Calculated properties

optB88-vdW run on 2H-WSSe (P63mc) finished: calculated energy gap = 0.94 eV [expt.: WSSe (P3m1): optical gap 1.9 eV (film, 1 layer, 0 K, photoluminescence)]
GGA-PBEsol run on zinc-blende GaP (F-43m) finished: calculated energy gap = 1.45 eV [expt.: band gap 2.26 eV (approximate)]
HSE06@PBE run on Ga7BP8 (Pm) finished: calculated energy gap = 1.77 eV
HSE06 run on ordered Zr0.25Hf0.75S2, two-dimensional (2D) nanosheet finished: calculated energy gap = 2.06 eV
GGA-PBE run on Hf2SrCaO6 (Pmm2) finished: calculated energy gap = 3.74 eV
vdW-DF-cx run on ZnCu (R-3m) finished: calculated energy gap = 0.00 eV [expt.: ZnCu (Pm-3m): band gap 0 eV (metallic, no gap)]
GW (G0W0 from PBE) run on HfZrO4 (Cmmm), +1% biaxial strain in the (001) plane finished: calculated energy gap = 5.07 eV
HSE06@PBE run on In2GaAlN4 (Pm), +1.8% shear strain between [001] and [010] finished: calculated energy gap = 1.83 eV
LDA run on Al2YLaO6 (R32), (0001) biaxial strain, ε = +2.4% finished: calculated energy gap = 4.35 eV
GGA-PBEsol run on GaInPAs (Pmm2) finished: calculated energy gap = 0.26 eV
HSE03 run on ordered Mg0.4Cd0.6O (Imm2) finished: calculated energy gap = 1.68 eV
r2SCAN+rVV10 run on MoVTe4 (P-6m2), cell parameters taken from WMoTe4 finished: calculated energy gap = 0.27 eV
LDA run on Hf2SrBaO6 (P4/mmm) finished: calculated energy gap = 3.53 eV
GFN1-xTB (tight binding) run on W2SSe3 (P3m1) finished: calculated energy gap = 1.40 eV
HSE06@PBE run on MoWS2Te2 (P3m1), (0001) biaxial strain, ε = +3% finished: calculated energy gap = 0.74 eV
revPBE run on ZrN (Fm-3m), cell parameters taken from TiN finished: calculated energy gap = 0.00 eV [expt.: unstrained ZrN (phase not stated): band gap 0 eV (metallic, no gap)]